Calculated properties

Calculations on BaFNaTe (P4/nmm, tetragonal) with DFT-r2SCAN yield a volume of 27.6 Å³/atom.
With rVV10, we obtain for AsClSe (P3m1, trigonal) (pressure: 1 GPa) a volume of 24.0 Å³/atom.
With r2SCAN+D3(BJ), we obtain for AlS (aluminum monosulfide) (P6_3/mmc, hexagonal) a volume of 21.7 Å³/atom.
Calculations on WSCl4 (tungsten thiotetrachloride) (P-1, triclinic) (pressure: 1 GPa) with HSE06+D3(BJ) yield a volume of 23.5 Å³/atom. As measured, WSCl4 (P-1) at ambient pressure has a volume of 26.27 Å³/atom (diffraction).
With DFT-PBEsol, we obtain for Mn3Pt2 (P4/mmm, tetragonal) (remark: not the ground state; doubtful) a volume of 13.6 Å³/atom.
Calculations on BiCd2GaO6 (R3, rhombohedral) with MACE-MPA-0 (machine-learned potential) yield a volume of 12.8 Å³/atom.
With DFT-PBEsol, we obtain for AlInSb2 (Pmn2_1, orthorhombic) a volume of 31.7 Å³/atom.
Calculations on Na2ZnSnTe4 (I-4) with MACE-MPA-0 (machine-learned potential) yield a volume of 36.7 Å³/atom.